- ordered Hf<sub>0.5</sub>Ti<sub>0.5</sub>Si<sub>2</sub> (Amm2, #38): PBE density of states within about 0.2 eV of the Fermi level 0.239 states/eV per atom
- CdMnTe2 (P-3m1): PBEsol (remark: not the ground state) calculated band gap 0.0 eV [experiment: CdMnTe2 (alloy, F-43m): band gap = 2.2 eV (293 K, optical absorption edge)]
- NbTaY<sub>2</sub>O<sub>8</sub> (C222, #21): SevenNet-l3i5 (machine-learned potential) highest zone-centre vibration of the computed cell 821.7 cm⁻¹
- Zr<sub>4</sub>CN<sub>3</sub> (P4/mmm, #123), neutral N vacancy (V<sub>N</sub>) (site 2 of 2), +2.4% biaxial strain in the (001) plane, 32-atom supercell: PBE density of states within about 0.4 eV of the Fermi level 0.307 states/eV per atom
- α-trisilicon tetranitride, Bi incorporated on the Si sublattice (Bi<sub>Si</sub>) (site 1 of 2), 1 out of 12: PBEsol lattice constant a 7.911 Å, lattice constant c 5.733 Å, mean distance from the doped site to its 4 nearest neighbours 2.136 Å, change in volume per atom 5.333 %
- Cd<sub>3</sub>Sc (P6<sub>3</sub>/mmc, #194), (0001) surface, 7.4 Å thick: optB88-vdW work function 3.7 eV
- Al2NP (R3m), (11-20) surface, 6.9 Å film: PBE+D3(BJ) calculated smallest direct gap 1.394 eV
- GaInS<sub>3</sub> (R3c, #161), (11-20) surface, 12.7 Å thick: r2SCAN+D3(BJ)-ATM (remark: doubtful: it includes the strain energy of another functional's geometry) surface energy 0.3 J/m2
- HfIn<sub>3</sub>Sc<sub>3</sub>MgO<sub>12</sub> (C2, #5): MACE-MPA-0+D3(BJ) (machine-learned potential) bulk modulus 105 GPa
- B20 nickel monosilicide, (0 0 1) surface, 9.0 Å thick: PET-OMAD-S (machine-learned potential) surface energy 1.0 J/m2
- HgZnSSe (R3m), neutral Se vacancy, 28-atom cell: PBE calculated widest gap near the Fermi level 0.778 eV, calculated gap between filled and empty levels 0.778 eV
- GaInO<sub>3</sub> (R-3, #148), (0001) surface, 9.4 Å thick: PBE+D3 ionization potential 6.5 eV
- VTaC2, (11-20) film, about 9 Å thick ({110} on the underlying cubic axes), with Hf for the outermost V: WC work function 3.4 eV
- AsSbSe<sub>2</sub>Te (R3m, #160), ultrathin sheet, 1L: PBE+D3(BJ) formation energy 0.0 eV/atom
- NaLiNb2O6 (R3), neutral Nb-on-Li antisite, 40-atom cell: PBE net spin moment of the cell 0.008 μB, largest spin moment on one atom 0.001 μB
- TaTi (Cmmm, #65), (0 1 0) surface, 18.6 Å thick: vdW-DF-cx density of states within about 0.2 eV of the Fermi level 1.800 states/eV per atom
- zinc telluride (ZnTe) (I-4m2, #119), Li incorporated on the Zn sublattice (Li<sub>Zn</sub>), 25% Li doping, +1.5% biaxial strain in the (001) plane: r2SCAN calculated widest gap near the Fermi level 2.038 eV, calculated gap between filled and empty levels 0.000 eV [experiment: undoped ZnTe (zinc blende, F-43m): band gap = 2.25 eV]
- W2B (I4/mcm), Mn substituting for W, 1 in 16: PBEsol lattice constant a 5.522 Å, lattice constant c 4.717 Å, mean distance from the doped site to its 15 nearest neighbours 2.711 Å, change in volume per atom -1.462 %
- thortveitite-type manganese(II) pyrovanadate: HSE06 (remark: not the ground state) calculated band gap 1.4 eV [experiment: band gap = 1.75 eV (beta, monoclinic thortveitite-like, powder, UV-vis diffuse reflectance)]
- ordered Si<sub>0.25</sub>Ge<sub>0.75</sub> (P-4m2, #115): PET-OMat-S (machine-learned potential) bulk modulus 64 GPa
- chromium disilicide (CrSi<sub>2</sub>) (P6<sub>4</sub>22, #181), neutral Si-on-Cr antisite defect (Si<sub>Cr</sub>), simulation box of 27 atoms: PBEsol mean outward shift of the defect site's first shell of neighbours 0.027 Å, largest shift of a host atom 0.201 Å
- PbGe (F-43m), (110) surface, 9.1 Å film: LDA (remark: doubtful: it includes the strain energy of another functional's geometry) surface energy 0.7 J/m2
- NbTiO<sub>4</sub> (Cmmm, #65), (0 1 0) surface, 10.2 Å thick: PBEsol (remark: doubtful: it includes the strain energy of another functional's geometry) surface energy 0.6 J/m2
- Zn<sub>2</sub>Mg<sub>2</sub>HF<sub>7</sub> (Cm, #8): PBE formation energy -2.6 eV/atom